First-principles data

Within GGA-PBEsol, Cu2GaAlO4 (P-3m1) (uniaxial strain ∥ [11-20]: -0.5%) is found to have a volume of 10.4 A^3/atom.

TiWO5 (Pmm2) (uniaxial strain ∥ [010]: +0.8%) was studied in r²SCAN, where its volume equals 13.2 A^3/atom.

Within rev-vdW-DF2, HfSSe (P3m1) is found to have a volume of 23.5 A^3/atom.

Y3Au3Sb4 (I-43d) (ε_biax = +1.2% in the (001) plane) was studied in r²SCAN, where its volume equals 24.6 A^3/atom. In experiments on unstrained Y3Au3Sb4 (I-43d), the volume is 23.66 Å³/atom (diffraction).

Within GGA-PBEsol, Sc3Ga2Al3N8 (Pm) is found to have a volume of 12.0 A^3/atom.

Within PET-OMat-S+D3(BJ) (machine-learned potential), Hg5SeTe4 (Cm) (ε_biax = +1% in the (001) plane) is found to have a volume of 34.2 A^3/atom.

Within PET-OMat-S (machine-learned potential), Fe3Ni2 (C2/m) (uniaxial strain ∥ [001]: -0.75%) is found to have a volume of 11.3 A^3/atom.

Within GGA-PBEsol, CsBaInP2 (P-4m2) is found to have a volume of 40.6 A^3/atom.

argutite (GeO2) (ε_biax = -1.5% in the (001) plane) was studied in rigid-ion Morse (force field), where its volume equals 9.2 A^3/atom. Experiment gives unstrained GeO2 (P42/mnm) a volume of 9.22 Å³/atom (diffraction).

Within GGA-PBE, LiVF3 (R-3) is found to have a volume of 11.2 A^3/atom.

Within LDA, LiZnSb (P63mc) (+1.2% uniaxial strain along [010]) is found to have a volume of 19.0 A^3/atom.

InGaP2 (Cm) was studied in GGA-PBE, where its volume equals 23.6 A^3/atom.

Zn2SnSiO6 (R3) (+2% biaxial strain in the (11-20) plane) was studied in PET-MAD-S 1.6 (machine-learned potential), where its volume equals 10.1 A^3/atom.

Within GGA-PBE, YScO3 (P63/mmc) (uniaxial strain ∥ [1-100]: +1.6%) is found to have a volume of 13.8 A^3/atom.

Within GGA-PBEsol, face-centered cubic Ni is found to have a volume of 10.4 A^3/atom. In experiments on it, the volume is 10.94 Å³/atom (diffraction).

Within GGA-PBEsol, Cd3PbS4 (Cmmm) is found to have a volume of 21.1 A^3/atom.

Within r²SCAN, Pb3Sn2Se5 (C2/m) is found to have a volume of 28.6 A^3/atom.

SiO2 (P6222) was studied in GGA-PBE, where its volume equals 14.2 A^3/atom. Measurements on SiO2 (P6222) find a volume of 13.23 Å³/atom (diffraction).

Within r2SCAN+D3(BJ)-ATM, AgCd2CCl (Pmm2) (ordered Pmm2 structure) is found to have a volume of 18.2 A^3/atom.

SiGe5P8 (Pm) was studied in GGA-PBEsol, where its volume equals 22.6 A^3/atom.

Within GGA-PBEsol, Co2PtNi2 (R-3m) (ε_biax = +1.6% in the (0001) plane) is found to have a volume of 11.9 A^3/atom.

Within PET-MAD-S 1.6 (machine-learned potential), ZnGeN2 (R3m) is found to have a volume of 11.5 A^3/atom. Experiment gives ZnGeN2 (Pna21) a volume of 11.40 Å³/atom (diffraction).

GeBiSbSe4 (I-4m2) (at 4 GPa) was studied in PET-MAD-S 1.6 (machine-learned potential), where its volume equals 25.4 A^3/atom.

Within r²SCAN, HfWN2 (P-6) is found to have a volume of 11.5 A^3/atom.